rev-vdW-DF2 gives ordered In0.5Ga0.5Se (space group P3m1) a unit-cell edge length a of 3.914 Å, a lattice parameter c of 32.95 Å, a volumetric mass density of 5.203 g/cc, a mean distance to the closest neighbouring atom of 2.566 Å and a minimum nearest-neighbour distance for Ga of 2.455 Å.
MACE-MPA-0 (machine-learned potential) predicts that Cd2InVO6 (space group C2/m) (-2% [001] uniaxial strain) has a strain energy of 3.180 meV/atom and a uniaxial stress (tension positive) of -4.160 GPa.
DFT-PBE gives TaRhCo2 (space group P4/mmm) (-0.75% (100) biaxial strain) (remark: without LO-TO splitting) a highest phonon wavenumber at q = 0 (without LO–TO splitting) of 253 cm-1.
DFT-PBE gives Sn2GeSiO8 (space group Pmmm) (under biaxial strain of +2% in the (100) plane, other dimensions fixed) a calculated band gap Eg of 0.6 eV.
PET-MAD-S 1.6 (machine-learned potential) predicts that Mg3Cu5 (space group C222) has a min. optical phonon freq. at Γ (imag. as negative) of 58.06 cm-1.
DFT-PBE gives ordered Cd0.5Zn0.5S (space group P3m1) (-4.5% (0001) biaxial strain) (remark: doubtful) a static relative permittivity of 9.
DFT-PBEsol predicts that a two-dimensional (2D) nanosheet of ZrSnS4 (uniaxial ΔL/L0 = +3% along the in-plane direction orthogonal to a shortest lattice vector) (remark: doubtful: the gap is so narrow that the bands may be crossed or inverted) has a calculated band gap Eg of 0.1 eV.
SCAN predicts that Pb5STe4 (space group I4/mmm) (at 0.5 GPa) has a CBM effective mass of 0.20 m_0.
DFT-PBE gives Ga2AlP3 (space group I-4m2) an average volume per atom of 21 Å^3/atom.
optB88-vdW gives B2AsSb (space group R3m) (+1% [0001] uniaxial strain) a strain energy of 1.274 meV/atom and a uniaxial stress (tension positive) of 2.530 GPa.
DFT-PBE predicts that ordered In1.5Al0.5O3 (space group R3) has a CBM effective mass of 0.18 m_0.
HSE06@PBE gives Ba2SnGeF8 (space group P4mm) a calculated minimum direct band gap of 4.471 eV.
DFT-PBE predicts that a sheet of InTeI has a CBM depth below vacuum of 4.2 eV.
Experiment gives Cu (Fm-3m) a volume of 11.81 Å³/atom (diffraction). DFT (LDA) predicts that copper has an average volume per atom of 11 Å^3/atom.
rev-vdW-DF2 gives FeBrI (space group R3m) a net magnetic moment μ of 0.0 Bohr magnetons per atom.
HSEsol gives SrMgHfTiO6 (space group F-43m) (under 2 GPa pressure) a calculated band gap Eg of 3.0 eV.
SCAN gives Re3Mn3In2C2 (space group P-4m2) (remark: not the ground state) a net magnetic moment μ of 0.9 Bohr magnetons per atom.
DFT-PBE predicts that Mo4Te3 (space group R-3m) (-0.8% (0001) biaxial strain) has a (0001) out-of-plane strain of 0.376 %.
DFT (r2SCAN) gives O3-NaCoO2 (space group R-3m) an average volume per atom of 9 Å^3/atom.
GFN1-xTB (tight binding) predicts that Co4GeSi3 (space group R3) has an average volume per atom of 12 Å^3/atom.
PET-OMat-S (machine-learned potential) gives WMo (space group R3) (+1% uniaxial strain along [1-100]) a strain energy of 1.258 meV/atom and a uniaxial stress (tension positive) of 2.429 GPa.
Measurements on MgTe (P63mc) find a volume of 33.00 Å³/atom (diffraction). DFT-PBE predicts that magnesium telluride (space group F-43m) has an average volume per atom of 35 Å^3/atom.
LAK predicts that CaH12O6Br2 (space group P321) (-1% [0001] uniaxial strain) (remark: doubtful) has a hole effective mass (harmonic mean over directions) of 1.288 m_0.
PBE+D4 predicts that rock-salt magnesium selenide (-1.2% (111) biaxial strain) has an average volume per atom of 20 Å^3/atom.